Computed values

Within rSCAN, 3C-SiC in F-43m is found to have a computed lowest direct band-gap energy E_dir of 5.090 eV. Experiment gives SiC (F-43m) a smallest direct gap of 6.0 eV (3C, 298 K).

Within PBE0@PBE, PbMg3Se4 in P-43m (at the lattice parameters of Mg3HgSe4) is found to have a computed lowest direct band-gap energy E_dir of 3.023 eV.

Within HSE06@PBE, TaAlBa2O6 in Fm-3m is found to have a computed lowest direct band-gap energy E_dir of 5.459 eV.

Within LDA, Li2Se in Fm-3m (at the lattice parameters of Li2S) is found to have a computed lowest direct band-gap energy E_dir of 4.025 eV.

Within HSE06, LT-PtTiGe (under an applied pressure of 12 GPa) is found to have a computed lowest direct band-gap energy E_dir of 2.801 eV.

Within PBE0@PBE, BN in P-6m2 is found to have a computed lowest direct band-gap energy E_dir of 6.527 eV. In experiments on BN (hexagonal (layered), P63/mmc), the smallest direct gap is 6.42 eV (film, 300 K, photocurrent excitation spectroscopy).

B2NAs in P-4m2 (+1% isotropic strain within the (001) plane) was studied in HSE06, where its computed lowest direct band-gap energy E_dir equals 0.811 eV.

Within PBEsol, K2NiF6 in Fm-3m (on the lattice of K2SiF6) is found to have a computed lowest direct band-gap energy E_dir of 1.653 eV.

Within HSEsol, wurtzite ZnTe in P63mc is found to have a computed lowest direct band-gap energy E_dir of 2.165 eV. Experimentally, ZnTe (P63mc) has a band gap of 2.3 eV (nanostructure, micro-photoluminescence of single nanowires at room temperature).

rock-salt SrTe in Fm-3m (at 2 GPa) was studied in GW (G0W0@PBE), where its computed lowest direct band-gap energy E_dir equals 3.428 eV. As measured, SrTe (Fm-3m) at ambient pressure has a smallest direct gap of 3.6 eV (optical spectroscopy).

TiPtSi in F-43m (on the lattice of HfPtSi) was studied in GW (G0W0@PBE), where its computed lowest direct band-gap energy E_dir equals 2.057 eV.

Within GW (G0W0@PBE), AlSb (under an applied pressure of 8 GPa) is found to have a computed lowest direct band-gap energy E_dir of 3.319 eV. Measurements on AlSb (F-43m) at ambient pressure find a smallest direct gap of 2.22 eV.

Within HSE06, GaYN2 in P-4m2 (at the lattice parameters of InGaN2) is found to have a computed lowest direct band-gap energy E_dir of 3.249 eV.

Mg3ZnO4 in Pm-3m was studied in GW (G0W0@PBE), where its computed lowest direct band-gap energy E_dir equals 5.497 eV.

Within PBE0, rock-salt PbTe in Fm-3m is found to have a computed lowest direct band-gap energy E_dir of 1.410 eV. In the lab, it shows a smallest direct gap of 0.32 eV (rocksalt, 300 K, direct).

Within HSE06@PBE, ordered CdS0.5Se0.5 in P-4m2 is found to have a computed lowest direct band-gap energy E_dir of 1.632 eV.

Within GLLB-SC, LiZnN in F-43m (-1.5% biaxial strain in the (111) plane) is found to have a computed lowest direct band-gap energy E_dir of 1.573 eV. Experiment gives unstrained LiZnN (F-43m) a band gap of 1.98 eV (photoacoustic spectroscopy).

Within HSE03, Cu2O in Pn-3m (+1.5% uniaxial deformation along [001]) is found to have a computed lowest direct band-gap energy E_dir of 1.802 eV. Experimentally, unstrained Cu2O (cuprite, Pn-3m) has a band gap of 2.1 eV.

Within r2SCAN, anatase TiO2 (-1% isotropic strain within the (001) plane) is found to have a computed lowest direct band-gap energy E_dir of 2.949 eV. Experimentally, unstrained TiO2 (anatase, I41/amd) has a smallest direct gap of 3.98 eV (experiment quoted from earlier work).

zinc blende BP ((110)-plane biaxial strain: +1.5%, cell clamped out of plane) was studied in HSE06@PBE, where its computed lowest direct band-gap energy E_dir equals 4.045 eV. Experimentally, BP (F-43m) has a smallest direct gap of 4.25 eV (film, photo- and electroreflectance).

AlSrSiH in P3m1 (-2.25% isotropic strain within the (0001) plane) was studied in PBEsol+D3(BJ), where its computed lowest direct band-gap energy E_dir equals 1.491 eV.

tetragonal rutile SnO2 (under an applied pressure of 12 GPa) was studied in PBEsol, where its computed lowest direct band-gap energy E_dir equals 1.474 eV. In the lab, SnO2 (P42/mnm) shows a band gap of 3.7 eV (n-type).

γ-CuBr in F-43m (under an applied pressure of 2 GPa) was studied in B3LYP, where its computed lowest direct band-gap energy E_dir equals 1.941 eV. When CuBr (F-43m) at ambient pressure is measured, the band gap is 3.08 eV.

KTaO3 in Pm-3m was studied in WC, where its computed lowest direct band-gap energy E_dir equals 2.751 eV. In experiments on it, the smallest direct gap is 4.35 eV (single crystal, spectroscopic ellipsometry).

Within HSE06@PBE, wurtzite ZnS in P63mc (under an applied pressure of 10 GPa) is found to have a computed lowest direct band-gap energy E_dir of 3.995 eV. Experiment gives ZnS (2H, P63mc) at ambient pressure a band gap of 3.91 eV (2 K, gap at Gamma).

2H-SnS2 in P-3m1 (-3% biaxial strain in the (0001) plane) was studied in GW (G0W0@PBEsol), where its computed lowest direct band-gap energy E_dir equals 2.615 eV. Measurements on unstrained SnS2 (CdI2 type (C6), P-3m1) find a smallest direct gap of 2.88 eV (direct transition, optical absorption).

Within HSE06, rutile GeO2 in P42/mnm ((001)-plane biaxial strain: -3.6%, cell clamped out of plane) is found to have a computed lowest direct band-gap energy E_dir of 4.539 eV. Measurements on unstrained GeO2 (rutile, P42/mnm) find a band gap of 4.68 eV (10 K, optical absorption).

TiSiC2 in P-4m2 (-2.4% isotropic strain within the (110) plane) was studied in GW (G0W0@PBE), where its computed lowest direct band-gap energy E_dir equals 1.296 eV.

Within HSE06, ordered Sc0.5Ga0.5N in P3m1 is found to have a computed lowest direct band-gap energy E_dir of 3.559 eV.

HfSiC2 in P3m1 (+2% uniaxial deformation along [1-100]) was studied in HSE06@PBE, where its computed lowest direct band-gap energy E_dir equals 2.312 eV.

Within GW (G0W0@PBEsol), KLaTe2 in R-3m is found to have a computed lowest direct band-gap energy E_dir of 3.147 eV.

Mg2BaSb2 in P-3m1 (under an applied pressure of 1.5 GPa) was studied in LDA (VWN), where its computed lowest direct band-gap energy E_dir equals 1.554 eV.